First-principles data

| compound | symmetry | case | method | remark | average volume per atom [Å³/atom] | experimental value |
|---|---|---|---|---|---|---|
| CsNaTe | P-6m2 | - | vdW-DF3-opt1 | - | 41 | - |
| Cu2AgIr | Pmm2 | - | mBEEF | - | 14 | - |
| RuTaAs | F-43m | - | MS2 | - | 17 | - |
| Ca4N2ClI | P-6m2 | -3% uniaxial strain along [11-20] | DFT-PBEsol | - | 20 | - |
| PbSi7C8 | P-4m2 | - | DFT-PBEsol | - | 11 | - |
| CdCu2GeSeTe3 | Cm | -0.75% (001) biaxial strain | DFT-r2SCAN | - | 27 | - |
| InGa6Sb7 | I-4m2 | - | DFT-PBEsol | - | 29 | - |
| Pd3Pt3GeSi2 | P-62m | - | DFT-r2SCAN | - | 15 | - |
| PdAu2Mg6 | P-3m1 | - | MACE-MPA-0 (machine-learned potential) | - | 19 | - |
| Nb5Ga | P2/m | - | DFT-PBEsol | doubtful: it relaxed to a cell whose proportions differ from the given one's by over 8% | 17 | - |
| AgRu2Mg3 | P4/mmm | - | AM05 | - | 16 | - |
| Cs2Mg2PBi | P4mm | - | r²SCAN+D4 | - | 33 | - |
| ZnPt2ScLa | I-4m2 | -1.5% (001) biaxial strain | DFT-r2SCAN | - | 21 | - |
| MgCN2 | R-3m | - | DFT-r2SCAN | - | 11 | - |
| zinc-blende BP | F-43m | -0.8% uniaxial strain along [001] | PET-MAD-S 1.6 (machine-learned potential) | - | 12 | unstrained BP (F-43m): volume = 11.77 Å³/atom (diffraction) |
| WNbTa2Se6 | R3 | - | PET-OMAD-S (machine-learned potential) | - | 20 | - |
| AlAu4 | I4/m | - | optPBE-vdW | - | 18 | AlAu4 (P213): volume = 16.59 Å³/atom (diffraction) |
| ZnPt2Mg3Si2 | P3m1 | - | PET-OMat-S (machine-learned potential) | - | 17 | - |
| InGa3Al2N6 | P-4m2 | - | DFT-r2SCAN | - | 12 | - |
| YBa3 | P-6m2 | - | DFT-HSE06 | - | 53 | - |
| In7P5Sb2 | R3m | - | PET-MAD-S 1.6 (machine-learned potential) | - | 28 | - |
| alpha-SnS | Pnma | +2.4% biaxial strain in the (010) plane | DFT-PBEsol | doubtful: it relaxed to a cell whose proportions differ from the given one's by over 8% | 24 | unstrained SnS (Pnma): volume = 24.19 Å³/atom (diffraction) |
| Ag5Ca | F-43m | - | PET-OMAD-S (machine-learned potential) | - | 19 | - |
| chalcopyrite-type CuPN2 | - | - | PET-OMAD-S (machine-learned potential) | - | 9 | - |